DFT results

DFT (PBE) predicts that trigonal As2HgO6 (P-31m) ((0001) biaxial strain, ε = +2.25%) has a mean atomic volume of 13 Å^3/atom. Experimentally, unstrained As2HgO6 (P-31m) has a volume of 11.28 Å³/atom (293 K, diffraction).

SevenNet-l3i5 (machine-learned potential) gives orthorhombic CuNi (Cmmm) a mean atomic volume of 11 Å^3/atom.

EAM (force field) predicts that tetragonal CoFe2Pd (P4/mmm) has a mean atomic volume of 12 Å^3/atom.

CHGNet 0.3.0 (machine-learned potential) gives orthorhombic Br2Cd3Cl2F2 (Fmmm) (uniaxial strain ε = +1% along [001]) a mean atomic volume of 30 Å^3/atom.